Cs2O (R-3m): theory against experiment

Direct gap: calculated: HSE06@PBE 2.33 eV; DFT-PBEsol 1.01 eV; PBE0 2.59 eV; revPBE 1.15 eV; AM05 1.33 eV; DFT-r2SCAN 1.24 eV; GLLB-SC 4.06 eV; PBE0@PBE 3.04 eV; DFT-PBE 0.99 eV; DFT (LDA) 0.90 eV; PBEsol+D3(BJ) 1.04 eV; DFT-HSE06 2.13 eV; GW (G0W0@PBE) 1.42 eV; PBE+D3(BJ) 1.02 eV | expt.: 2.2 eV (smallest direct gap, powder, 4.2 K, optical absorption)
Density: calculated: DFT-HSE06 4.14 g/cm³; DFT-PBE 3.975 g/cm³ | expt.: 4.65 g/cm³ (hexagonal, 298 K); 4.71 g/cm³ (anti-CdCl2 type, powder, calculated from measured lattice constants, X-ray density)
Cohesive energy: calculated: DFT-PBE 2.5 eV/atom | expt.: 173 kcal/mol, or 2.501 eV per atom (atomization energy per formula unit); 2.47 eV per atom (atomization enthalpy at 298 K, from measured heats, thermochemical cycle); 2.5 eV per atom; 179 kcal/mol, or 2.59 eV per atom (298 K)
Formation energy: calculated: DFT-PBE -0.995 eV/atom; MACE-MPA-0 (machine-learned potential) -1.078 eV/atom; SevenNet-l3i5 (machine-learned potential) -0.992 eV/atom; DFT-HSE06 -0.91 eV/atom | expt.: -82.1 kcal/mol, or -1.19 eV/atom (formation enthalpy, 298 K)
Lattice constant a: calculated: DFT-PBE 4.264 Å | expt.: 4.28 Å (C19 (CdCl2 type)); 4.25 Å (anti-CdCl2 type); 4.256 Å (diffraction); 4.269 Å (anti-CdCl2 type)